Simulation summary

Cu<sub>6</sub>Pt [No. 148], on the lattice of NiCu6 by HISS → computed band gap 0.00 eV
ZrCdF<sub>6</sub> [No. 163] by CAM-B3LYP → computed band gap 11.32 eV
beta-TaNO [No. 14] by LDA → computed band gap 1.82 eV [experimental value: band gap = 2.5 eV (approximate value)]
Ca2OPo [P4/nmm] by WC → computed band gap 1.68 eV
ScV2 [P6/mmm], +2% biaxial strain in the (0001) plane by LDA → computed band gap 0.00 eV
C<sub>11</sub>H<sub>15</sub>CuCl<sub>2</sub>N<sub>2</sub>O<sub>2</sub> [No. 1], at 2 GPa by HSE06+D3(BJ) → computed band gap 1.49 eV
ScSiO [No. 166], on the lattice of YSiO by LDA → computed band gap 0.00 eV
Pd<sub>2</sub>Ni<sub>2</sub>GeTi [No. 99] by HSE06 → computed band gap 0.00 eV
Cd<sub>2</sub>PtPd<sub>2</sub>O<sub>8</sub> [No. 12] by HSE06 → computed band gap 2.57 eV
FeRh4AgGa2 [P4/mmm] by PBEsol → computed band gap 0.00 eV
Al<sub>3</sub>Bi<sub>2</sub>P<sub>3</sub>S<sub>3</sub> [No. 25] by N12-SX → computed band gap 0.45 eV
Cd<sub>3</sub>MgO<sub>4</sub> [No. 47], +3% biaxial strain in the (001) plane, other dimensions held by HSE06 → computed band gap 1.16 eV
SbSc<sub>3</sub>S<sub>4</sub>Te<sub>2</sub> [No. 8] by r2SCAN → computed band gap 2.09 eV
Ru<sub>4</sub>AgIr<sub>2</sub> [No. 44], on the lattice of Ni2AgRu4 by LDA → computed band gap 0.00 eV
BaZrO3 [I4/mcm], +6.75% shear strain between [110] and [001] by vdW-DF3-opt1 → computed band gap 2.91 eV [experimental value: unstrained BaZrO3 (cubic perovskite, Pm-3m): band gap = 4.76 eV (UV-visible transmittance)]
HfGeSi<sub>2</sub>O<sub>8</sub> [No. 143], +1.6% biaxial strain in the (0001) plane by HSE06@PBE → computed band gap 6.38 eV
L21 SnCuNi<sub>2</sub>, +1.5% uniaxial strain along [001] by LDA → computed band gap 0.00 eV
V5Pt [C2/m] by HSE06 → computed band gap 0.00 eV
NbRb<sub>2</sub>Br<sub>2</sub>I<sub>4</sub> [No. 12], +1.5% uniaxial strain along [100] by revTPSS → computed band gap 0.00 eV
Y3Hg4Al2 [C2/m], on the lattice of Y3Zn4Al2 by HISS → computed band gap 0.00 eV
Ag<sub>2</sub>CaS<sub>4</sub> [No. 88] by r²SCANh → computed band gap 0.48 eV
SnWSeS<sub>3</sub>, atomically thin sheet by r2SCAN → computed band gap 0.00 eV
HgSb<sub>2</sub>SeSCl<sub>2</sub> [No. 8], +2% biaxial strain in the (100) plane, other dimensions held by DD-RSH-CAM (remark: doubtful: the step to a band edge, which was taken from another method's bands, may not hold here) → computed band gap 2.00 eV
TiSrN<sub>2</sub>O<sub>8</sub> [No. 15], -2.4% biaxial strain in the (100) plane by r2SCAN → computed band gap 2.55 eV
InCoZrMg [No. 216] by HSE06 → computed band gap 0.74 eV
SnPb<sub>3</sub>Se<sub>4</sub> [No. 121], on the lattice of Cd3SnSe4 by r2SCAN → computed band gap 0.00 eV
Au<sub>2</sub>PbGeO<sub>4</sub> [No. 23] by SCAN0 → computed band gap 2.67 eV
AlB2N2Sb [Imm2], on the lattice of AlB2N2As by HSE06 → computed band gap 0.00 eV
VCu<sub>3</sub>Se<sub>4</sub> [No. 215], started as Cmm2 by HSE12s → computed band gap 1.82 eV
TiPtS3Te [P3m1] by BEEF-vdW (remark: doubtful: so small a gap may close between the k-points) → computed band gap 0.04 eV
ZnN<sub>2</sub>O<sub>6</sub> [No. 205], -2.4% uniaxial strain along [110], other dimensions held by HSE06@PBE → computed band gap 5.47 eV
In<sub>2</sub>Sc<sub>2</sub>YN<sub>5</sub> [No. 139] by r2SCAN → computed band gap 0.95 eV